Formula; Space group; Case; measured; Method; Remark; Result
monoclinic zirconium tin selenide ZrSnSe4; P2/m; -; -; rev-vdW-DF2; -; V/N 26 Å3/atom
orthorhombic MnFeCo2Ni intermetallic; Fmm2; -; -; PBEsol; -; formation energy from the elements 0.1 eV/atom
KYbS2; P63/mmc; -; KYbS2 (R-3m): volume = 24.70 Å³/atom (301 K, diffraction); MS2; -; V/N 25 Å3/atom
hexagonal ordered Cu5Al0.5In0.5; P-62m; (0001)-plane biaxial strain: -1%; -; optB88-vdW; -; electronic DOS in a window of about ±0.4 eV centered on the Fermi energy 0.274 states/eV per atom
rhombohedral BaNiCu2 intermetallic; R-3m; -; -; r2SCAN; -; "lattice parameter a 4.180 Å; c lattice constant 16.32 Å; mass per unit volume 6.521 g/cm^3; ⟨d_NN⟩ 2.578 Å"
InGa5P2Sb4; P3m1; at 4 GPa; -; r2SCAN; -; relative change in volume ΔV/V_0 -5.909 %
cubic barium hexafluorostannate (BaSnF6); Fm-3m; (111)-plane biaxial strain: -1.6%; -; PET-MAD-S 1.6+D3(BJ) (machine-learned potential); -; V/N 24 Å3/atom
MgB2Se4; I4/m; on the lattice of MgB2S4; -; r2SCAN; -; calculated band gap 1.2 eV
triclinic C3H20Cl2N2O5Pt; P-1; external pressure of 2 GPa; C3H20Cl2N2O5Pt (P-1): a = 6.197, b = 8.163, c = 12.978 Å (single crystal, 150 K, single-crystal X-ray diffraction, on the paper's own axes); r2SCAN+D3(BJ); doubtful: two programs disagree under rVV10; b lattice parameter 7.283 Å
rhombohedral lutetium indium oxide LuInO3; R3c; -; -; PBEsol; -; V/N 13 Å3/atom
hexagonal TiZnIn intermetallic; P6_3/mmc; -; -; HSE12s; -; V/N 18 Å3/atom
orthorhombic Ta7W intermetallic; Cmmm; -2% strain applied along the [100] axis; -; PBEsol; -; V/N 17 Å3/atom
Nb11Ta; Cmmm; at 3 GPa; -; PBEsol; -; electronic DOS in a window of about ±0.4 eV centered on the Fermi energy 1.367 states/eV per atom
tetragonal strontium magnesium lithium silicide SrMgLiSi2; P4_2/mmc; -; -; TM; -; electronic DOS in a window of about ±0.2 eV centered on the Fermi energy 0.243 states/eV per atom
orthorhombic Ta2Al3 intermetallic; Cmcm; -; -; PET-OMat-S (machine-learned potential); -; V/N 17 Å3/atom
tetragonal HfPd intermetallic; P4/nmm; -; -; HSE06; -; V/N 18 Å3/atom
wolframite-type ScNbO4; P2/c; -; optical gap = 4.8 eV (from a fit with excitons, not a Tauc plot, at room temperature, by diffuse reflectance, on a powder); TPSS; -; calculated smallest direct gap 3.703 eV
triclinic W4S6TeSe; P1; -; -; PET-OMat-S+D3(BJ) (machine-learned potential); -; V/N 19 Å3/atom
cubic beryllium mercury sulfide BeHg3S4; P-43m; (001)-plane biaxial strain: -1.2%; -; vdW-DF3-opt1; doubtful: the gap is so narrow that the bands may be inverted; CBM effective mass 0.07 mₑ
rhombohedral Sn2PSe2; R-3m; -1.6% strain applied along the [11-20] axis; -; rev-vdW-DF2; -; "electronic DOS in a window of about ±0.2 eV centered on the Fermi energy 0.266 states/eV per atom; total energy per atom referenced to zero strain 1.780 meV per atom; longitudinal stress in uniaxial tension (+) or compression (−) -1.517 GPa"
Rb3OsSe4; I4/mmm; -; -; PBEsol; -; formation energy from the elements -0.4 eV/atom
MoFe4Au; F-43m; -2% biaxial strain in the (001) plane; -; PBEsol; doubtful; calculated band gap 0.0 eV
rhombohedral lanthanum thallium sulfide LaTlS2; R-3m; same cell size and shape as LaTlSe2; -; PBEsol; -; incompressibility 29 GPa
trigonal antimony triiodide (SbI3); P-31m; -; -; LDA; -; "VRH shear modulus G 6.75 GPa; E_VRH 17.29 GPa; single-crystal elastic constant C11 29.22 GPa; single-crystal elastic constant C12 9.73 GPa; single-crystal elastic constant C13 5.87 GPa"